Simulation summary

mBEEF run on Ca₂LaNbO₆ in R3, No. 146, at 4 GPa finished: volume = 14.1 Å³/atom
GGA-PBEsol run on Ba₃SrHf₂Se₆S₂ in C2, No. 5 finished: mean electronic relative permittivity = 5.552, long-wavelength refractive index (mean over directions) = 2.356
PET-OMat-S (machine-learned potential) run on In₂AlGaS₄ in P1, No. 1, on the lattice of In2AlGaSe4 (remark: without LO-TO splitting) finished: highest zone-center phonon frequency = 429 cm-1
DFT-LDA run on FePdPt₂ in P4/mmm, No. 123, +1.5% uniaxial strain along [110] (remark: doubtful) finished: spin polarisation near the Fermi level = -46.07 %
HSE run on Ag₂CdSiSe₄ in I-42m, No. 121, +1% uniaxial strain along [001] finished: lowest optical phonon at the zone centre (negative if imaginary) = 34.24 cm⁻¹
HSE run on RbMgBi in P4/nmm, No. 129, -1.5% biaxial strain in the (110) plane finished: lattice constant a = 4.957 Å, lattice constant c = 8.608 Å, density = 5.006 g/cm³, mean distance to the nearest neighbour = 3.234 Å, shortest distance from Rb to its first shell of neighbours = 3.714 Å, longest distance from Rb to its first shell of neighbours = 3.917 Å
DFT-LDA run on MgCu₂SnSe₄ in P-42m, No. 111 finished: formation energy = -0.49 eV/atom
rVV10 run on HgSnSe in Cmme, No. 67, +1% biaxial strain in the (001) plane finished: volume = 29.0 Å³/atom
r²SCAN run on ordered Sc₀.₈Ga₀.₂N in C2/m, No. 12 finished: mean electron effective mass = 0.33 m_e
DFT-LDA run on Sr₂IrPtCN in F222, No. 22 finished: volume = 18.4 Å³/atom
AM05 run on CaHgZn₂Te₄ in I-4, No. 82 finished: calculated smallest direct gap = 0.731 eV
GW (G0W0@PBE) run on CsRbHCl in R3m, No. 160, +1.6% biaxial strain in the (0001) plane, other dimensions held finished: calculated band gap = 5.42 eV
SCAN+rVV10 run on Ba₂SrRuS₆ in R-3, No. 148 (remark: not the ground state) finished: density of states within about 0.2 eV of the Fermi level = 0.554 states/eV per atom, spin polarisation near the Fermi level = -66.91 %, largest spin moment on one atom = 1.706 μB
HSE run on chalcopyrite zinc tin diarsenide in I-42d, No. 122, +1% biaxial strain in the (001) plane finished: volume = 25.8 Å³/atom; vs observed: unstrained ZnSnAs2 (I-42d): volume = 25.04 Å³/atom (diffraction)
r²SCAN+rVV10 run on SrPbCu₂O₂Se₂ in P3m1, No. 156 finished: density of states within about 0.2 eV of the Fermi level = 0.729 states/eV per atom
r²SCAN+D3(BJ)-ATM+SOC run on Mo₂WB₆ in R-3m, No. 166 finished: formation energy = -0.22 eV/atom
GGA-PBEsol run on Y2SeS in R3m finished: density of states within about 0.4 eV of the Fermi level = 0.254 states/eV per atom, highest zone-centre vibration of the computed cell = 328.1 cm⁻¹
PET-MAD-S 1.6 (machine-learned potential) run on Cu₂CdGeS₂Se₂ in Fmm2, No. 42 finished: lowest optical phonon at the zone centre (negative if imaginary) = 48.99 cm⁻¹, mean lattice thermal conductivity at 300 K = 3.081 W/(m K), mean lattice thermal conductivity at 300 K with a single isotope of each element = 3.108 W/(m K)
B1WC run on Rb₂TlRhF₆ in Fm-3m, No. 225 (remark: without LO-TO splitting) finished: highest zone-center phonon frequency = 543 cm-1
HSE run on CaHfN₂ in I4₁/amd, No. 141 finished: calculated band gap = 1.08 eV
HSE run on 4H-copper (remark: without LO-TO splitting) finished: highest zone-center phonon frequency = 226 cm-1
GGA-PBEsol run on Sr2Ru4Si2AsP in Amm2, -3% uniaxial strain along [010], other dimensions held finished: density of states within about 0.2 eV of the Fermi level = 0.478 states/eV per atom, energy relative to the unstrained cell = 14.65 meV/atom, uniaxial stress, positive in tension = -9.047 GPa
DFT-LDA run on VInSbF6 in P3 finished: largest spin moment on one atom = 2.978 μB
LDA (VWN) run on ScTiN in P-6m2, No. 187, on the lattice of ScZrN (remark: doubtful: the average over energy may be far from the value at the Fermi level itself, and can even change the other way) finished: density of states within about 0.2 eV of the Fermi level = 0.682 states/eV per atom